Calculated properties

PBEsol gives NbMo<sub>2</sub> (P-3m1) an average DOS within approximately ±0.2 eV of the Fermi level of 0.522 states/eV per atom, a mean carrier speed at the Fermi energy of 8.088 10⁵ m/s, a G<sub>H</sub> of 102.6 GPa, a Young's modulus (Voigt–Reuss–Hill average) of 270.5 GPa, an elastic tensor component C<sub>11</sub> of 378.4 GPa and an elastic tensor component C<sub>12</sub> of 173.8 GPa.
PW91 gives L12 YIn<sub>3</sub> a V/N of 25.2 Å3/atom. In experiments on it, the volume is 24.33 Å³/atom (diffraction).
GFN1-xTB (tight binding) gives ZrSi<sub>4</sub>GeN<sub>8</sub> (I-4) (-0.8% biaxial strain in the (001) plane) a V/N of 11.2 Å3/atom.
rSCAN predicts that hcp Al (P63/mmc) has a V/N of 16.1 Å3/atom. In the lab, Al (Fm-3m) shows a volume of 16.60 Å³/atom (diffraction).
GFN1-xTB (tight binding) gives ordered Zr<sub>0.25</sub>Ti<sub>0.75</sub>O<sub>2</sub> (P2/m) a V/N of 9.9 Å3/atom.
PBE predicts that TiTaMoAl<sub>9</sub> (Fmm2) has a formation enthalpy of -0.35 eV atom⁻¹.
rev-vdW-DF2 predicts that MnNbSe<sub>4</sub> (P-6m2) has a V/N of 20.3 Å3/atom.
PET-OMat-S (machine-learned potential) gives RuCo<sub>3</sub>GeSi<sub>3</sub> (R3) (-1.5% biaxial strain in the (0001) plane) a ΔE vs. the undeformed cell of 5.951 meV/atom and a mean biaxial stress (tension positive) of -5.444 GPa.